Computed values

## Ti4Al3 (I4/mmm)
r2SCAN meta-GGA results
phonon-limited in-plane resistivity ρab at 300 K: 70.48 micro-ohm cm
phonon-induced electrical resistivity in the c direction at 300 K: 90.39 micro-ohm cm
electron-phonon mass enhancement parameter λ: 0.939
electronic mean free path at T = 300 K: 1.959 nm

## In2AlNAs2 (I-4m2)
HSE06 hybrid DFT results
ΔEf: -0.16 eV atom⁻¹

## BaPtZnGe2 (I-4m2)
r2SCAN meta-GGA results
volumetric mass density: 8.384 g cm⁻³
average nearest-neighbor distance: 2.738 Å
unit cell dimension a: 4.409 Å
c-axis lattice parameter: 11.06 Å
Zn-site bond length averaged over the 4 nearest neighbours: 2.561 Å

## LaRuGeN (P4/nmm)
DFT (PBEsol) results
ΔEf: -0.82 eV atom⁻¹

## MgCdSe2 (Pmc21)
r2SCAN meta-GGA results
ΔEf: -1.11 eV atom⁻¹

## wurtzite magnesium telluride
PET-OMat-S (machine-learned potential) results
average lattice thermal conductivity at 300 K: 12.64 W/m-K
κph(300 K) perpendicular to the c axis: 11.99 W/m-K
lattice thermal conductivity κL along c at 300 K: 13.95 W/m-K
isotopically pure lattice thermal conductivity κ_pure at 300 K, averaged over x, y and z: 13.15 W/m-K

## Ag2POF5 (Imm2)
DFT (PBEsol) results
remark: doubtful
average volume per atom: 16.1 A^3/atom

## stannic selenide (R-3m)
RPA@r²SCAN results
energy relative to the 1T phase: 3.78 meV per atom

## MgCdSi2Sb2P2 (C2)
r2SCAN meta-GGA results
average distance from P to its 4 nearest neighbors: 2.455 Å
average distance from Sb to its 4 nearest neighbors: 2.662 Å

## MgO (P42/mnm), -1.5% uniaxial strain along [110]
DFT (PBEsol) results
E(ε) − E(0): 1.145 meV per atom
uniaxial stress σ (positive in tension): -1.944 GPa

## MgZn3O4 (P-4m2)
HSE06 hybrid DFT results
calculated min. direct gap: 2.925 eV
measured: Mg0.25Zn0.75O (alloy, wurtzite, P63mc): band gap 3.8 eV (film, 300 K, optical absorption)

## CoSnO2 (P63/mmc), on the lattice of CrSnO2
r2SCAN meta-GGA results
average nearest-neighbor distance: 2.082 Å
Co-site bond length averaged over the 6 nearest neighbours: 1.994 Å

## Si3GeTe4I4 (P1)
DFT-LDA results
calculated band-gap energy: 0.76 eV

## HfAuCuIn (F-43m)
DFT-LDA results
lowest ω_opt(Γ) (< 0 if imaginary): 108.3 1/cm

## TaMo7 (Im-3m)
r2SCAN meta-GGA results
average volume per atom: 15.9 A^3/atom

## B2 VRu, +3% strain applied along the [111] axis
PET-OMAD-S (machine-learned potential) results
E(ε) − E(0): 8.869 meV per atom
uniaxial stress σ (positive in tension): 7.140 GPa